Simulation summary

MS2 run on Rh3HfB (Pm-3m) finished: cell volume per atom = 13.5 A^3/atom
HSE06 hybrid DFT run on BiSc2NaO6 (R3), 16 GPa finished: cell volume per atom = 11.4 A^3/atom
MACE-MPA-0 (machine-learned potential) run on strontium zirconate (SrZrO3) (R-3c) finished: cell volume per atom = 14.4 A^3/atom [experiment: SrZrO3 (Pnma): volume 13.79 Å³/atom (diffraction)]
vdW-DF-cx run on PtAg5 (Pmmm) finished: cell volume per atom = 16.6 A^3/atom